Compound & Space group & System & Theory & Remark & Cell volume per atom [Å³/atom] & lab value \\
\hline
Sr4CaSnS6 & C2/m & - & r²SCAN & - & 26.6 & - \\
TaIr3O8 & R-3 & - & r²SCAN & - & 10.0 & - \\
Ca8Te3SeCl8 & C2/m & - & SevenNet-0 (machine-learned potential) & - & 28.7 & - \\
PtAu4Li4 & I4/mmm & - & r²SCAN & - & 15.3 & - \\
Ag2GeSTe2 & Cmc21 & uniaxial [100] strain of +0.8% & PBEsol & - & 27.0 & - \\
Ta2ZnBr6 & C2/m & - & rev-vdW-DF2 & - & 24.3 & - \\
ordered Ta1.5Nb0.5WAg & Pmm2 & pressure: 3 GPa & PBEsol & - & 16.7 & - \\
NbO & Pm-3m & - & SCAN & - & 12.4 & volume = 12.44 Å³/atom (diffraction) \\
MgPt4PdSb & P4/mmm & under biaxial strain of +0.75% in the (001) plane & PBEsol & - & 16.7 & - \\
CsLaSeTe & R3m & - & r²SCAN & - & 40.0 & - \\
Mg3In2O6 & R3m & - & SevenNet-l3i5 (machine-learned potential) & - & 13.2 & - \\
Sc2SeTe2 & R3m & - & rev-vdW-DF2 & - & 27.4 & - \\
MnAuNiAl & Pmmm & - & LDA & not the ground state & 12.9 & - \\
Pb2ZnSTe2 & I4/mmm & - & PBEsol & - & 29.4 & - \\
ordered MgGeP1.5As0.5 & C2 & P1 atomic arrangement with 67% mixed pairs & PBEsol & - & 22.6 & - \\
post-perovskite MgGeO3 & Cmcm & -1% biaxial strain in the (100) plane & rigid-ion Morse (force field) & - & 9.2 & unstrained MgGeO3 (C2/c): volume = 10.88 Å³/atom (293 K, diffraction) \\